Calculated properties

Ga$_3$Al$_3$N$_2$P$_4$ (space group Cm, No. 8), +0.8% biaxial strain in the (010) plane by LDA => V/N 16.7 Å³ per atom
matlockite-type SrFCl, +3% uniaxial strain along [100] by GW (G₀W₀@LDA) => calculated minimum direct energy gap 8.948 eV
rock-salt stannous telluride (space group Fm-3m, No. 225), -2% biaxial strain in the (110) plane by PBEsol => V/N 30.1 Å³ per atom [experiment: unstrained SnTe (Fm-3m): volume 31.11 Å³/atom (diffraction)]
Ba4GeSeTe4 (space group R3m) by MACE-MPA-0 (machine-learned potential) (remark: without LO-TO splitting) => highest optical phonon frequency at Γ 137 cm-1
silver iron oxide (space group C2/m, No. 12) by PBEsol => mean distance d$_{avg}$ of the 6 nearest atoms from the Ag site 2.694 angstrom
PtNiGeSi (space group P2$_1$/m, No. 11) by PBE => minimum first-shell coordination distance d$_{min}$ of Ni 2.365 angstrom, longest Ni–X distance (X = first-shell neighbor) 2.775 angstrom
ordered ZnTe$_{0.75}$Se$_{0.25}$ (space group P-43m, No. 215) by PET-MAD-S 1.6 (machine-learned potential) (remark: without LO-TO splitting) => highest optical phonon frequency at Γ 189 cm-1
Ga$_4$PAs$_2$Sb (space group Cm, No. 8) by GFN1-xTB (tight binding) => frequency of the lowest Γ-point optical mode (negative values denote imaginary frequencies) 33.18 cm-1
AgCd$_2$InS$_4$ (space group Pmn2$_1$, No. 31) by PBE => hole effective mass m$_h$* harmonically averaged over directions 0.318 m0
RuCo2Ni2Si10 (space group I4mm), at 12 GPa by revTPSS => calculated band gap 0.00 eV
Co$_3$Ni$_3$Cd$_2$N$_2$ (space group P-4m2, No. 115) by PET-OMat-S (machine-learned potential) => bulk modulus 182 GPa
GeSi$_2$O$_6$ (space group C2, No. 5), +3% biaxial strain in the (001) plane by PBE => average electron effective mass 0.57 m0